Computed values

compound, space group, case, method, remark, magnetic moment [μB/atom], expt.
rhombohedral Mn1 Sb4 Se8, No. 166, "biaxially strained by +2.4% in the (0001) plane, cell otherwise fixed", GGA-PBEsol, -, 0.29, -
VPt2S6, P-3m1, at 4 GPa, OFR2, -, 0.14, -
tetragonal Co1 Ni7 Si2, No. 139, -, MS0, not the ground state, 0.39, -
cubic Fe1 Ir3, No. 221, -, OFR2, -, 0.00, -
PdF2-type NiF2, Pa-3, spins parallel, WC, -, 0.67, -
cubic Mn4 N1, No. 221, -, mTASK, -, 2.54, saturation moment per atom 0.24 μB
tetragonal O6 Sn2 V1, No. 136, lattice fixed to that of MoSn2O6, r2SCAN meta-GGA, -, 0.11, -
Pb4MnSe2Te3, I4mm, -, r2SCAN meta-GGA, not the ground state, 0.50, -
tetragonal Co1 Pr1 Si1, No. 129, -, PBEsol+U, -, 0.77, -
tetragonal Co1 Se2 Zn1, No. 115, -, HSE12s, -, 0.00, -
VPtS2Se2, Pm, -, rVV10+SOC, -, 0.16, -
B2 FeAl, -, -1% [110] uniaxial strain, r2SCAN+SOC, -, 0.40, -
tetragonal Cr1 Mo1 Ti2, No. 123, lattice fixed to that of V2CrMo, r2SCAN meta-GGA, -, 0.58, -
orthorhombic Ba1 O6 Ru2 Sr1, No. 44, +0.75% [001] uniaxial strain, GGA-PBEsol, -, 0.34, -
InCrFBrCl, Pmm2, spins alternating (001) planes, GGA-PBEsol, -, 0.01, -
hcp Ni, -, -, WC, -, 0.62, Ni (Fm-3m): saturation moment per atom 0.606 μB (at absolute zero)
tetragonal Al3 Co1 Cu8 Ti4, No. 123, P = 16 GPa, DFT-LDA, -, 0.04, -
tetragonal C4H12Cl2CuN20, No. 104, -, PBEsol+D3(BJ), -, 0.03, -
Hf2TaV3C4, P-3m1, on the lattice of Ti2TaV3C4, mBEEF, -, 0.25, -
hexagonal Ba2 Ni1 Pd1 Sb2, No. 187, "(0001) biaxial strain, ε = -1.2%", GGA-PBEsol, -, 0.00, -
K2V2Al2O7, Cm, -, r2SCAN meta-GGA, -, 0.31, -
orthorhombic Cl2 Cr1 F1, No. 71, -, TM, -, 0.75, -
tetragonal Fe1 Ru2, No. 139, -, GAM, -, 0.00, -
tetragonal Co4 Sc5 Si1, No. 123, -, mBEEF, -, 0.18, -
Ca2Co2Cu, Immm, -, r2SCAN meta-GGA, doubtful: the cell isn't fully relaxed, 0.60, -
Heusler MnCo2Si, -, "biaxially strained by +2.4% in the (001) plane, cell otherwise fixed", TM, -, 1.25, unstrained MnCo2Si (Fm-3m): saturation moment per atom 1.24 μB (bulk)
monoclinic Br12 Os1 Se2, No. 12, -, r2SCAN meta-GGA, -, 0.13, -
cubic Co1 Mn4 Nb1, No. 216, -, GAM, -, 1.79, -
orthorhombic Mn1 Ni2, No. 62, lattice fixed to that of MnPd2, r2SCAN meta-GGA, -, 0.10, -
LaCo2As2, I4/mmm, -, HSE03, -, 0.46, "saturation moment per atom 0.2 μB (single crystal, 2 K, magnetization against field)"
cubic Pt4 Sn1 U1, No. 216, -, PBEsol+SOC, -, 0.26, -
CsCuF3, P4/mbm, -, DFT-LDA, -, 0.00, -